Formula  Space group  System  Theory  Remark  Mean atomic volume [Å^3/atom]  observed
ZrIrSn  #189  -  r²SCAN  -  19.3  volume 18.88 Å³/atom (diffraction)
BSiSbN₄  #146  -  LDA  -  14.7  -
BaRuPF  #129  -  PET-MAD-S 1.6 (machine-learned potential)  -  19.6  -
Ta₂NbSnSe₈  #25  -  rev-vdW-DF2  -  23.4  -
MgZr₃N₄  #221  -  rSCAN  -  11.6  -
Ce2CoGe  P21/m  -  MACE-MPA-0 (machine-learned potential)  -  22.1  -
Ga₂Al₃BN₆  #146  -  r²SCAN  -  9.9  -
C₄H₅NO₄S  #2  (001) biaxial strain, ε = +3%  HSE06+D3  -  10.4  unstrained C4H5NO4S (P-1): volume 10.29 Å³/atom (150 K, diffraction)
BaCaAg₂As₂  #164  -  PET-OMAD-S (machine-learned potential)  -  24.0  -
CaIn2CdCl6  R3  -  r²SCAN  -  28.8  -
CaAuBi  #194  at a pressure of 8 GPa  GGA-PBEsol  doubtful: it relaxed to a cell whose proportions differ from the given one's by over 8%  22.5  CaAuBi (F-43m) at ambient pressure: volume 26.80 Å³/atom (diffraction)
WTa2S4Se2  P-6m2  -  rev-vdW-DF2  -  20.2  -